First-principles data

Crystal & Symmetry & System & Functional & Remark & Result & expt. \\
\hline
Ir2Ni3Cu3Al8 & P4mm & Li substituting for Cu (next to 8 Al, 1 Cu and 5 Ir), 1 in 6 & DFT (r2SCAN) & - & electronic density of states near the Fermi level (within about 0.4 eV) 0.322 states/eV per atom & - \\
trigonal Bi2NiAu & P-3m1 & - & hybrid DFT (HSE06) & - & electronic density of states near the Fermi level (within about 0.4 eV) 0.369 states/eV per atom & - \\
L12 Pd3Ti & - & Na_{Ti} center, 25% Na doping & MS-PBEl & doubtful: the average over energy may be far from the value at the Fermi level itself, and can even change the other way & electronic density of states near the Fermi level (within about 0.4 eV) 0.649 states/eV per atom & - \\
L10 PtCo & - & Mn_{Pt} center, 6.25% Mn doping & DFT (r2SCAN) & - & electronic density of states near the Fermi level (within about 0.4 eV) 0.844 states/eV per atom; spin polarization P close to the Fermi level -63.71 %; total magnetic moment per cell 41.88 μB; largest on-site spin moment 3.695 μB & - \\
Ti2ZnN & P63/mmc & As substituting for N, 1 in 8 & SG4 & - & electronic density of states near the Fermi level (within about 0.4 eV) 0.593 states/eV per atom & - \\
rhombohedral Ti5Si & R32 & v_{Si}^0 center, supercell size: 24 atoms & r2SCAN-L & - & electronic density of states near the Fermi level (within about 0.4 eV) 1.095 states/eV per atom & - \\
hexagonal Pd2Ge & P-62m & Al substituting for Pd (4-fold site), 5.56% Al & hybrid DFT (HSE06) & - & electronic density of states near the Fermi level (within about 0.4 eV) 0.157 states/eV per atom & - \\
orthorhombic Nb2YGe2 & Fmmm & - & DFT (r2SCAN) & - & electronic density of states near the Fermi level (within about 0.4 eV) 0.307 states/eV per atom & - \\
trigonal Zr2YN3 & P-3m1 & - & DFT (PBEsol) & - & electronic density of states near the Fermi level (within about 0.4 eV) 0.283 states/eV per atom & - \\
Ti3AlC2 & P63/mmc & B substituting for C, 1 in 16 & r2SCAN+SOC & - & electronic density of states near the Fermi level (within about 0.4 eV) 0.305 states/eV per atom & - \\
orthorhombic Co5Mo3 & Cmmm & - & hybrid DFT (HSE06) & - & electronic density of states near the Fermi level (within about 0.4 eV) 0.571 states/eV per atom; Hill-averaged shear modulus GH 136.1 GPa; Hill-averaged Young's modulus 353.0 GPa; νH 0.297; polycrystalline P-wave velocity 6.783 km/s; isotropic aggregate VS 3.645 km/s & - \\
rhombohedral In3TiZr3Se8 & R-3m & Se_{Zr}^0 center, supercell size: 30 atoms & DFT (r2SCAN) & - & electronic density of states near the Fermi level (within about 0.4 eV) 0.347 states/eV per atom & - \\
Mo6AgSe8 & R-3 & neutral Se vacancy (next to 1 Ag and 3 Mo), 30-atom cell & hybrid DFT (HSE06) & - & electronic density of states near the Fermi level (within about 0.4 eV) 0.442 states/eV per atom & - \\
tetragonal Al3Mo4 & I4/mmm & Fe_{Mo} center (next to 6 Al and 8 Mo), 1/20 substitution & SG4 & - & electronic density of states near the Fermi level (within about 0.4 eV) 0.570 states/eV per atom & - \\
orthorhombic ZnZrY & Cmcm & - & DFT (PBEsol) & - & electronic density of states near the Fermi level (within about 0.4 eV) 0.827 states/eV per atom & - \\
Ti2TaRu6Al3 & P-3m1 & - & SCAN+rVV10 & - & electronic density of states near the Fermi level (within about 0.4 eV) 0.654 states/eV per atom & - \\
Heusler AlCo2Nb & Fm-3m & - & BEEF-vdW & - & electronic density of states near the Fermi level (within about 0.4 eV) 0.397 states/eV per atom; spin polarization P close to the Fermi level 46.75 %; largest on-site spin moment 1.043 μB & ordered moment = 0.67 μB (for Co) \\
ZnCrNiO4 & Imma & F substituting for O (next to 1 Cr, 2 Ni and 1 Zn), 1 in 16 & DFT (PBEsol) & - & electronic density of states near the Fermi level (within about 0.4 eV) 0.411 states/eV per atom; spin polarization P close to the Fermi level 91.55 %; total magnetic moment per cell 17 μB; largest on-site spin moment 2.279 μB & - \\
triclinic SnWS2Te2 & P1 & - & vdW-DF2 & - & electronic density of states near the Fermi level (within about 0.4 eV) 0.358 states/eV per atom & - \\
tetragonal Bi3Sr7O2 & I4/mmm & v_{O}^0 center, supercell size: 24 atoms & r2SCAN+D4 & - & electronic density of states near the Fermi level (within about 0.4 eV) 0.509 states/eV per atom & - \\
tetragonal ZnRh5Mg4 & P4/mmm & v_{Zn}^0 center, supercell size: 40 atoms & r2SCAN+SOC & - & electronic density of states near the Fermi level (within about 0.4 eV) 0.803 states/eV per atom & - \\
tetragonal V5Se4 & I4/m & Hf_{V} center (12-fold site), 1/15 substitution & HISS & doubtful: a missing or small moment may come from starting with too little spin, or none & electronic density of states near the Fermi level (within about 0.4 eV) 0.338 states/eV per atom & - \\
Mn3Ir3Co3Pb2Si & Imm2 & - & hybrid DFT (HSE06) & - & electronic density of states near the Fermi level (within about 0.4 eV) 0.323 states/eV per atom; spin polarization P close to the Fermi level 8.26 %; largest on-site spin moment 4.085 μB; energy of mixing ΔE_mix (reference states: MnIrCoPb and MnIrCoSi, both in space group F-43m) 13.67 meV per atom & - \\
hexagonal AlMgB4 & P6/mmm & - & r2SCAN+D3(BJ) & - & electronic density of states near the Fermi level (within about 0.4 eV) 0.109 states/eV per atom & - \\